As measured, AgInSe2 (chalcopyrite, I-42d) has a band gap of 1.2 eV (direct).
Task: estimate the HISS result for AgInSe2 [Pmn21] (remark: doubtful).
Answer: calculated band gap 0.23 eV

Task: estimate the GW (G0W0@HSE06) result for SICl [P1].
Answer: calculated band gap 3.35 eV

Q: What does rVV10+SOC give for MnTe2 [P-3m1]?
A: The calculated band gap is 0.00 eV.

Q: What does DFT-PBEsol give for Ba2ZrMnO6 [Fm-3m] (remark: not the ground state)?
A: The calculated band gap is 1.30 eV.

Q: What does DFT-PBEsol give for ZnAlInTiO6 [R3]?
A: The calculated band gap is 2.81 eV.

Task: estimate the DFT-HSE06 result for Al3AsSb2 [Imm2].
Answer: calculated band gap 1.68 eV

As measured, Al0.25Ga0.25In0.5P (alloy, F-43m) has a band gap of 2.25 eV (disordered alloy, at direct-indirect crossover composition).
Q: What does DFT (LDA) give for In2GaAlP4 [P-4m2]?
A: The calculated band gap is 1.30 eV.

Q: What does DFT-PBEsol give for ScInN2 [I41/amd] ((001) biaxial strain, ε = +1.5%)?
A: The calculated band gap is 1.69 eV.

Task: estimate the DFT (LDA) result for Ta2Ir [I4/mmm].
Answer: calculated band gap 0.00 eV

Task: estimate the GW (G0W0@r2SCAN) result for GaB2P3 [P3m1] (under an applied pressure of 4 GPa).
Answer: calculated band gap 0.76 eV

Task: estimate the DFT-r2SCAN result for Tl6AsPO8 [P3].
Answer: calculated band gap 2.89 eV

Q: What does CAM-B3LYP give for In3Ga5P2As6 [R3m] ((0001) biaxial strain, ε = +0.8%)?
A: The calculated band gap is 2.88 eV.

Task: estimate the DFT-HSE06 result for hexagonal Fe3Sn (under uniaxial strain of -1% in the [1-100] direction).
Answer: calculated band gap 0.00 eV

Q: What does DFT (LDA) give for Sc2Fe3Ir [R-3m]?
A: The calculated band gap is 0.00 eV.

When unstrained LiAlSe2 (Pna21) is measured, the band gap is 3.6 eV (powder, optical band gap).
Q: What does DFT-PBEsol give for LiAlSe2 [P-3m1] (at the lattice parameters of LiAlS2)?
A: The calculated band gap is 1.56 eV.

Q: What does MS-B86bl give for BaAgCuSi [R3m]?
A: The calculated band gap is 0.00 eV.

Q: What does WC give for Ga2SeSTe [Cc]?
A: The calculated band gap is 1.79 eV.

Q: What does DFT-HSE06 give for V2CoSi2 [Immm]?
A: The calculated band gap is 0.00 eV.

As measured, BeO (P63mc) at ambient pressure has a band gap of 10.6 eV.
Task: estimate the DD-r2SCANH result for BeO [P63/m] (under an applied pressure of 3 GPa).
Answer: calculated band gap 10.35 eV

Task: estimate the DFT-HSE06 result for CoPt3 [Pm-3m] ((001) biaxial strain, ε = +3%).
Answer: calculated band gap 0.00 eV

Q: What does HLE17 give for SrYAgS3 [Cmcm]?
A: The calculated band gap is 2.39 eV.

Task: estimate the DFT-HSE06 result for double perovskite Sr2AlTaO6 [Fm-3m].
Answer: calculated band gap 5.21 eV

Task: estimate the DFT-HSE06 result for Mn2Fe2Ni [I4mm] (-0.5% uniaxial strain along [001]).
Answer: calculated band gap 0.00 eV

Task: estimate the WC result for Sr2RuRhSi2 [P-4m2].
Answer: calculated band gap 0.00 eV

Q: What does HISS give for In4BNP4 [R3m]?
A: The calculated band gap is 0.41 eV.

Task: estimate the r2SCAN+SOC result for AgHg2LuSe2S2 [Cm].
Answer: calculated band gap 0.44 eV

Q: What does HISS+SOC give for IrPt [R-3m]?
A: The calculated band gap is 0.00 eV.

When AgCNS (C2/c) is measured, the band gap is 3.4 eV (powder, nanostructure, diffuse reflectance).
Q: What does DFT-HSE06 give for AgCNS [R3m] (+1.5% strain along [1-100], no Poisson relaxation)?
A: The calculated band gap is 3.39 eV.

Q: What does DFT-r2SCAN give for Pt2Ni2AgIrAl6 [I4mm]?
A: The calculated band gap is 0.00 eV.

Task: estimate the PBEsol0 result for Pb3MgSnTe5 [R3m].
Answer: calculated band gap 1.28 eV

Q: What does HSEsol give for Hf2Te3Se [Cm]?
A: The calculated band gap is 0.00 eV.

Task: estimate the r2SCAN+D3(BJ) result for Ti6Al2N [Fm-3m].
Answer: calculated band gap 0.00 eV